r2SCANh gives Sr2LaAsO6 in Fm-3m a calculated band gap of 5.63 eV.
r2SCAN+U predicts that F$_4$NaTi in Pbcn has a calculated band gap of 2.29 eV.
r²SCAN gives CaNSc$_2$Zn in P4/mmm a density of 3.71 g/cm³, an energy above competing phases of 184 meV/atom, a cohesive energy of 4.13 eV/atom and a states at Fermi level of 0.83 per eV per atom.
r²SCAN predicts that Mn4Ni4PtCd in R-3m has a largest atomic moment of 3.84 μB, a magnetisation of 1.68 T, a size of the spin polarisation at Fermi level of 25 % and a lead of parallel spins over the best other order of 29 meV per magnetic atom.
r2SCAN+rVV10 gives Ba$_2$CdCl$_2$Te$_2$ in P-4m2 a magnetic moment of 0.00 μB/atom.
r²SCAN predicts that EuLi$_2$Sn in Fm-3m has a largest atomic moment of 6.86 μB, a magnetisation of 0.94 T, a size of the spin polarisation at Fermi level of 84 % and a lead of parallel spins over the best other order of 2 meV per magnetic atom.
GW (G0W0 from r2SCAN) predicts that B$_2$BaS$_4$ in Cc (start: r²SCAN) has a calculated band gap of 4.39 eV.
r²SCAN gives cesium hydrogen selenide (CsSeH) in I4/m a formation energy of -0.87 eV/atom. Measurements on CsSeH (Pm-3m) find a formation enthalpy of -36.7 kcal/mol, or -0.53 eV/atom (298 K).
r²SCAN gives Ni$_2$Ta$_2$W$_5$ in I4/mmm a bulk modulus of 278 GPa.
GGA-PBE gives B$_2$CsF$_7$ in P2$_1$2$_1$2 a volume of 18.5 Å³/atom.
a learned potential, on a structure that the potential relaxed and DFT didn't predicts that Li2Ag2Bi2NiO8 in P2/m has a volume by a learned potential, on a structure that it relaxed and DFT didn't of 14.70 Å³ per atom, a formation energy by a learned potential, on a structure that it relaxed and DFT didn't of -1.030 eV per atom and an energy above rivals by a learned potential, on a structure that it relaxed and DFT didn't of 72 meV per atom.
evGW0 from PBE predicts that beta-B2O3 in Cmc21 has a least direct gap by evGW0 of 12.47 eV.
r2SCAN+U predicts that K2FeGaO4 in Pc has a largest atomic moment of 3.78 μB, a magnetisation of 0.00 T and a lead of parallel spins over the best other order of -7 meV per magnetic atom.
HSE gives thulium(III) sulfide (Tm$_2$S$_3$) in R-3 (remark: 4f levels left out) a calculated least direct gap of 3.59 eV.
r²SCAN predicts that GeO$_6$Si$_2$ in P4/mmm has a density of 1.69 g/cm³, an energy above competing phases of 66 meV/atom and a cohesive energy of 5.92 eV/atom.
r2SCAN+rVV10 predicts that CdPoO3 in P213 has a density of 8.09 g/cm³, an energy above competing phases of 66 meV/atom and a cohesive energy of 3.63 eV/atom.
r2SCAN+U predicts that CoF$_4$Tl in P4/mbm has a largest atomic moment of 3.09 μB, a magnetisation of 0.00 T and a lead of parallel spins over the best other order of -81 meV per magnetic atom.
r²SCAN predicts that ordered Cd$_{0.2}$Zn$_{0.8}$ in P-3m1 has a formation energy of 0.08 eV/atom.
r²SCAN predicts that As$_4$Cs$_2$Ga$_2$Ti in P4$_2$/mcm has a magnetic moment of 0.00 μB/atom.
HSE gives lithium yttrium bromide (Li$_3$YBr$_6$) in C2 a calculated band gap of 5.33 eV.
r²SCAN gives Li2MgZnSb2 in P-4m2 a magnetic moment of 0.00 μB/atom.
GGA-PBE gives KCu2VS4 in P-42m a density of 2.66 g/cm³, an energy above competing phases of 31 meV/atom and a cohesive energy of 4.00 eV/atom.
r2SCAN+rVV10 gives RbCuMnTe2 in I-4m2 a density of 5.44 g/cm³, an energy above competing phases of -11 meV/atom and a cohesive energy of 3.41 eV/atom.
r²SCAN gives BaEuLi$_2$Sb$_2$ in P-3m1 a largest atomic moment of 6.91 μB, a magnetisation of 0.47 T, a size of the spin polarisation at Fermi level of 100 % and a lead of parallel spins over the best other order of 2 meV per magnetic atom.
r2SCAN+U predicts that CaCo$_2$O$_4$ in Pnma has a shear modulus of 134 GPa and a Young's modulus of 332 GPa.
r²SCAN predicts that CuInS$_4$Si in I-4 has a shear modulus of 24 GPa and a Young's modulus of 61 GPa.
a learned potential, on a structure that the potential relaxed and DFT didn't predicts that CsCuHg2Se3 in P42/mmc has a volume by a learned potential, on a structure that it relaxed and DFT didn't of 28.04 Å³ per atom, a formation energy by a learned potential, on a structure that it relaxed and DFT didn't of -0.541 eV per atom and an energy above rivals by a learned potential, on a structure that it relaxed and DFT didn't of 41 meV per atom.
r2SCAN+rVV10 gives BrOTh in R-3m a density of 7.67 g/cm³ and a cohesive energy of 6.55 eV/atom.
r²SCAN predicts that BiLi$_3$S$_3$ in R-3 has a calculated band gap of 2.80 eV.
DD-r2SCANH with spin-orbit coupling predicts that LiO$_5$RbSi$_2$ in Pca2$_1$ has an excess of the least direct gap over the band gap by DD-r2SCANH of 0.00 eV.
GGA-PBE predicts that KOs2O6 in P4/mmm has a volume of 12.6 Å³/atom. Experiment gives KOs2O6 (Fd-3m) a volume of 14.25 Å³/atom (diffraction).
r²SCAN gives Br$_2$LiO$_4$Sb$_3$ in Amm2 a density of 5.61 g/cm³, an energy above competing phases of 20 meV/atom and a cohesive energy of 3.71 eV/atom.